Within PBEsol, ordered Na0.5Li0.5YS2 (Cm) is found to have a formation energy from the elements of -1.89 eV atom⁻¹.

Within PBE, TiBiRu2O6 (R3) is found to have a formation energy from the elements of -1.35 eV atom⁻¹.

Within PBEsol, Al5Co3 (Im-3m) is found to have a formation energy from the elements of -0.36 eV atom⁻¹.

ordered Hf0.25Zr0.75N (Pm-3m) was studied in PBEsol, where its formation energy from the elements equals -1.92 eV atom⁻¹.

Within r2SCAN, Ge7C (P-43m) (remark: doubtful: it includes the strain energy of another functional's geometry) is found to have a formation energy from the elements of 0.31 eV atom⁻¹.

Within PBEsol, Ni3Ag3Sn2 (Pm) is found to have a formation energy from the elements of -0.01 eV atom⁻¹.

Within LDA, La2NiGeO6 (P4/mmm) (remark: doubtful: it includes the strain energy of another functional's geometry) is found to have a formation energy from the elements of -2.64 eV atom⁻¹.

Within PBE, ZrTi2NiSi4 (Pm) is found to have a formation energy from the elements of -0.58 eV atom⁻¹.

GeSb2S4 (I-4m2) was studied in r2SCAN, where its formation energy from the elements equals -0.14 eV atom⁻¹.

Ga7N4P3 (R3m) was studied in PET-OMAD-S (machine-learned potential), where its formation energy from the elements equals -0.30 eV atom⁻¹.

Within r2SCAN, anatase TiO2 (I4_1/amd) is found to have a formation energy from the elements of -3.34 eV atom⁻¹. As measured, it has a formation enthalpy of -938.7 kJ/mol (298 K, NIST-JANAF thermochemical tables).

GaAlNP (P3m1) was studied in SCAN (remark: doubtful: it includes the strain energy of another functional's geometry), where its formation energy from the elements equals -0.56 eV atom⁻¹.